Calculated properties

potassium sulfite (P-3m1, No. 164), holes by r2SCAN with spin–orbit coupling (remark: The holes are so heavy that they may hop rather than move in bands, which the calculation assumes) => S (900 K, doping 1e+18 cm⁻³) 850 uV/K, S (900 K, doping 1e+19 cm⁻³) 652 uV/K, S (900 K, doping 1e+20 cm⁻³) 453 uV/K, S (900 K, doping 1e+21 cm⁻³) 255 uV/K
Ag3SnP7 (P2_1/m, No. 11), holes by r2SCAN with spin–orbit coupling (remark: The undoped crystal's own electrons and holes change the coefficient by 10 μV/K or more up to 10¹⁸ per cm³ at 600 K and up to 10¹⁹ at 900 K, and the second set's often at heavier doping and lower temperature too. Those values hang on the gap, and on giving electrons and holes the same relaxation time. r2SCAN usually makes a gap too narrow. HSE06 gives these bands a gap of 1.09 eV) => S (300 K, doping 1e+18 cm⁻³) 516 uV/K, S (300 K, doping 1e+19 cm⁻³) 320 uV/K, S (300 K, doping 1e+20 cm⁻³) 146 uV/K, S (300 K, doping 1e+21 cm⁻³) 46 uV/K
Ba2ScAlSe5 (Cmc2_1, No. 36), at 600 K by r2SCAN+rVV10 => cubic-to-harmonic force ratio in percent at classical thermal displacements 27, % of heat-carrying phonon scattering from 4ph processes 13, coherence contribution to lattice thermal conductivity in percent 17
uranyl chloride (Pnma, No. 62) by r²SCAN => rms vibrational amplitude of uranium along a single axis at T = 0 K 0.032 Å, rms vibrational amplitude of oxygen along a single axis at T = 0 K 0.069 Å, rms vibrational amplitude of chlorine along a single axis at T = 0 K 0.062 Å
Sr3ZnON2 (P4/mmm), at 300 K by r²SCAN => intragranular κ_lat along the a axis (grain size 100 nm) 3.9 W/m·K, lattice contribution to the thermal conductivity along b within one grain of size 100 nm 3.9 W/m·K, grain-interior phonon thermal conductivity parallel to c at 100 nm grain size 4.0 W/m·K
GaAlP2 (R3m, No. 160), at 300 K by r²SCAN => frequency at 50% cumulative lattice thermal conductivity 68 cm⁻¹, frequency at 90% cumulative lattice thermal conductivity 163 cm⁻¹
BaNd2BeO5 (P2_1/c, No. 14) by r²SCAN => volume per atom 13.5 Å^3/atom; vs experiment: volume 13.39 Å³/atom (diffraction)
barium cobalt vanadate (I4_1/acd, No. 142), at 600 K by r2SCAN+U => frequency below which phonons contribute 50% of κL in 100 nm grains 55 cm⁻¹, frequency below which phonons contribute 90% of κL in 100 nm grains 264 cm⁻¹